LaLuTa2O8 (C2), ε_biax = +2% in the (001) plane by HSE06@PBE -> calculated band gap 6.02 eV
Y2O2Te (I4/mmm) by DFT-PBEsol -> lowest optical phonon at the zone centre (negative if imaginary) 72.32 cm⁻¹, mean electronic relative permittivity 7.365, long-wavelength refractive index (mean over directions) 2.714, birefringence (extraordinary less ordinary index) -0.411
Sc2CN (R-3m) by DFT-PBE -> density of states within about 0.2 eV of the Fermi level 0.506 states/eV per atom, mean Fermi velocity 4.115 10⁵ m/s, shear modulus (Hill average) 92.72 GPa, Young's modulus (Hill average) 236.1 GPa, elastic constant C11 282.6 GPa, elastic constant C12 134.8 GPa
ordered Zr0.25Ti0.75O2 (C222), ε_biax = +0.8% in the (010) plane by DFT-PBE -> calculated band gap 2.19 eV
2H-AlN, +1% biaxial strain in (10-10), no Poisson relaxation by MS2 -> hole mass (harmonic mean over directions) 0.637 m_e
HfTa2MoC4 (R3m) by r2SCAN+rVV10 -> density of states within about 0.2 eV of the Fermi level 0.310 states/eV per atom
A15 Ta3Sn, ε_biax = +2.4% in the (001) plane by DFT-r2SCAN -> density of states within about 0.2 eV of the Fermi level 0.936 states/eV per atom
cubic antiperovskite Ca3NAs by DFT-PBEsol -> hole mass (harmonic mean over directions) 0.187 m_e, shear modulus (Hill average) 55.55 GPa, Young's modulus (Hill average) 129.9 GPa, elastic constant C11 152.0 GPa, elastic constant C12 22.27 GPa
ordered Si0.5Ge0.25Sn0.25 (P-4m2), ε_biax = +1% in the (110) plane by DFT (LDA) -> volume 23.8 Å³ per atom
Cs2Ag2TiTe4 (P42/mcm) by DFT (LDA) -> calculated band gap 0.88 eV
ordered Sn0.5Ge0.5Se (Cm) by rev-vdW-DF2 -> density 5.707 g/cm³, mean distance to the nearest neighbour 2.654 Å, lattice constant a 8.842 Å, lattice constant b 8.101 Å, lattice constant c 12.16 Å, β of the conventional cell 111.1 °
Pt4AgAuIn2 (P4/mmm) by revTPSS (remark: doubtful: it includes the strain energy of another functional's geometry) -> formation energy -0.33 eV per atom
MnFe2Pd3 (P4/mmm), +4.5% shear strain between [001] and [100] by DFT-PBE -> density of states within about 0.2 eV of the Fermi level 0.725 states/eV per atom, spin polarisation near the Fermi level -61.70 %, largest spin moment on one atom 3.796 μB, energy relative to the unstrained cell 7.981 meV/atom, shear stress 3.993 GPa
TaNb2CN2 (Immm), +3% biaxial strain in the (001) plane, other dimensions held by DFT-PBEsol -> density of states within about 0.2 eV of the Fermi level 0.467 states/eV per atom, energy relative to the unstrained cell 42.35 meV/atom, mean in-plane stress, positive in tension 19.94 GPa
Cd2Bi (P6/mmm) by DFT-r2SCAN -> volume 26.4 Å³ per atom
TiReSe4 (P-6m2), pressurized to 1 GPa by PBE+D3(BJ) -> lattice constant a 3.380 Å, lattice constant c 12.04 Å, density 7.665 g/cm³, mean distance to the nearest neighbour 2.529 Å, shortest distance from Re to its first shell of neighbours 2.519 Å, longest distance from Re to its first shell of neighbours 2.519 Å
HfNb2VC4 (R3m), -1% biaxial strain in the (0001) plane by rev-vdW-DF2 -> density of states within about 0.2 eV of the Fermi level 0.394 states/eV per atom, energy relative to the unstrained cell 3.852 meV/atom, mean in-plane stress, positive in tension -5.903 GPa
LiBPbO4 (I-4) by DFT-PBE -> formation energy -1.69 eV per atom
L12 Fe3Ga (Pm-3m), -2.4% uniaxial strain along [001], other dimensions held by DFT (LDA) -> density of states within about 0.2 eV of the Fermi level 0.846 states/eV per atom, spin polarisation near the Fermi level 4.86 %, largest spin moment on one atom 2.095 μB, energy relative to the unstrained cell 5.865 meV/atom, uniaxial stress, positive in tension -5.977 GPa; vs measured: unstrained Fe3Ga (Fm-3m): ordered moment 2.18 μB (for Fe, 298 K, site D)
Mg3In3Si2 (Pm) by DFT-PBE -> density of states within about 0.2 eV of the Fermi level 0.373 states/eV per atom
ordered Ga0.75Al0.25 (P4/mmm) by DFT-PBE -> lattice constant a 2.993 Å, lattice constant c 8.121 Å, density 5.391 g/cm³, mean distance to the nearest neighbour 2.902 Å
ordered In0.5Ga0.5N (P3m1), ε_biax = +1% in the (0001) plane by GLLB-SC -> calculated smallest direct gap 1.049 eV; vs measured: In0.5Ga0.5N (alloy, wurtzite, P63mc): band gap 1.75 eV (film, 295 K, optical absorption)
LiFe6SnGe3 (R3m) by DFT-PBE -> magnetic moment 1.07 μB per atom
ordered W0.5Mo0.5S2 (P-6m2), ε_biax = +0.5% in the (0001) plane by DFT-PBE -> hole mass (harmonic mean over directions) 0.659 m_e